First-principles data

PdBa4P2 (I-42d, no. 122), Cu(Pd) defect, 1 out of 4
functional: DFT-LDA
calculated widest gap near the Fermi level: 0.520 eV
calculated gap between filled and empty levels: 0.000 eV

Zn4Cd3SSe6 (Cm, no. 8)
functional: GGA-PBEsol
bulk modulus: 60 GPa

Al2InAs2Sb (P3m1, no. 156), V(Sb) (q = 0) defect (next to 4 In), 48-atom simulation cell, with respect to the elemental phases
functional: r²SCAN+rVV10
remark: doubtful
defect formation energy: 0.70 eV

TiZr2HfSi8 (Amm2, no. 38), Ta(Zr) defect, Ta doping level: 16.7%
functional: r2SCAN meta-GGA
lattice constant a: 7.257 Å
lattice constant b: 3.632 Å
lattice constant c: 14.39 Å
mean distance from the doped site to its 10 nearest neighbours: 2.766 Å
change in volume per atom: -1.189 %

Au2CuZn4 (R-3m), (0001) surface, 20.4 Å film
functional: HSE06 hybrid DFT
remark: doubtful: it includes the strain energy of another functional's geometry
surface energy: 0.82 J/m²

Sn4Sb2TeSe (Fmm2, no. 42), V(Sb) (q = 0) defect, 32-atom simulation cell, with respect to the elemental phases
functional: r²SCAN+SOC
remark: doubtful: it includes the strain energy of another functional's geometry
defect formation energy: 0.67 eV

FeCo3Ni2 (P3m1)
functional: GGA-PBEsol
lowest optical phonon at the zone centre (negative if imaginary): 66.37 cm⁻¹

PtSc6Te2 (P31m, no. 157)
functional: r2SCAN meta-GGA
lattice constant a: 7.792 Å
lattice constant c: 3.803 Å

Cs2TeO4 (I4/mmm, no. 139)
functional: GGA-PBEsol
remark: doubtful
hole mass (harmonic mean over directions): 1.615 m_e

IrK2Br6 (C2/m, no. 12), (001) slab, 5.9 Å thick film
functional: DFT-LDA
calculated band gap: 0.00 eV

AuNi2PtSc4 (R-3m, no. 166), (11-20) slab, 6.8 Å thick film
functional: HSE06 hybrid DFT
work function: 3.53 eV

AuLaAsH (P3m1, no. 156)
functional: HSE06 hybrid DFT
remark: doubtful
mean electron mass: 0.68 electron masses

Cd3Mg2S5 (Imm2, no. 44)
functional: HSE06 hybrid DFT
volume: 24.3 Å³ per atom

Ga2MoTi3 (P4/mmm, no. 123), (110) slab, 4.5 Å thick film
functional: HSEsol
work function: 4.79 eV

Ga6PSb5 (Pmm2)
functional: r2SCAN meta-GGA
lattice constant a: 4.255 Å
lattice constant b: 12.80 Å
lattice constant c: 5.997 Å

Zr5Ru (P4/mmm), Hf substituting for Zr (site 3 of 3), 1 in 20
functional: r²SCAN+SOC
density of states within about 0.4 eV of the Fermi level: 1.061 states/eV per atom

Pd3PtSe8 (C2/m, no. 12), sheet, 1 layer thick
functional: HSE06+D3(BJ)
remark: doubtful: this k-mesh is coarse for a metal
ionization potential: 5.87 eV

Zr2Hf2CN (Cmmm, no. 65), (100) slab, 7.5 Å thick film
functional: r2SCAN meta-GGA
work function: 3.46 eV

AgCd2AlO4 (I-42m)
functional: HSE06 hybrid DFT
calculated widest gap near the Fermi level: 1.371 eV
calculated gap between filled and empty levels: 1.371 eV

Zr2Pt2Ga (C2/c)
functional: HSEsol
density of states within about 0.2 eV of the Fermi level: 0.641 states/eV per atom

WCoCa2O6 (P21/c, no. 14)
functional: r2SCAN meta-GGA
lattice constant a: 5.391 Å
lattice constant b: 5.572 Å
lattice constant c: 9.367 Å
observed: a = 5.425 Å (powder diffraction, on the paper's own axes)

BaCuCrTe3 (P21/m), (010) surface, 10.5 Å film
functional: MACE-MPA-0 (machine-learned potential)
surface energy: 0.44 J/m²

Bi2AuAs (R3m, no. 160), Ge(As) defect, 1 out of 7
functional: HSE06 hybrid DFT
density of states within about 0.4 eV of the Fermi level: 0.384 states/eV per atom

BiRh18P11 (C2, no. 5)
functional: GGA-PBEsol
lattice constant a: 9.640 Å
lattice constant b: 12.54 Å
lattice constant c: 7.294 Å

AuYSi (Pnma, no. 62), (001) slab, 7.7 Å thick film
functional: HSE06 hybrid DFT
remark: doubtful: it includes the strain energy of another functional's geometry
surface energy: 1.64 J/m²

CoZr3Ge2 (Pnma, no. 62)
functional: r²SCAN+rVV10
remark: doubtful: it includes the strain energy of another functional's geometry
energy of formation: -0.76 eV per atom

Cu2ZnSiSSe3 (Cm), (010) surface, 11.5 Å film
functional: r2SCAN meta-GGA
electron affinity: 4.00 eV

orthorhombic ZnGeN2 (Pna21, no. 33), W(Ge) defect, 1 out of 8
functional: TPSS
net spin moment of the cell: 1.926 μB
largest spin moment on one atom: 1.379 μB

CuLaMg (P-62m, no. 189), (10-10) slab, 13.2 Å thick film
functional: DFT-LDA
work function: 3.07 eV

CoK5SeO2 (P4/mmm, no. 123), Sb(Se) defect, 1 out of 4
functional: PBEsol+DMFT
largest lasting moment of a d shell in the paramagnet: 1.992 μB
largest instantaneous moment of a d shell: 2.110 μB

Hf3TiN4 (C2/m), neutral N vacancy (site 4 of 5), 48-atom cell
functional: r²SCAN+rVV10
density of states within about 0.4 eV of the Fermi level: 0.344 states/eV per atom

WCr2 (I4/mmm)
functional: GGA-PBEsol
volume: 12.8 Å³ per atom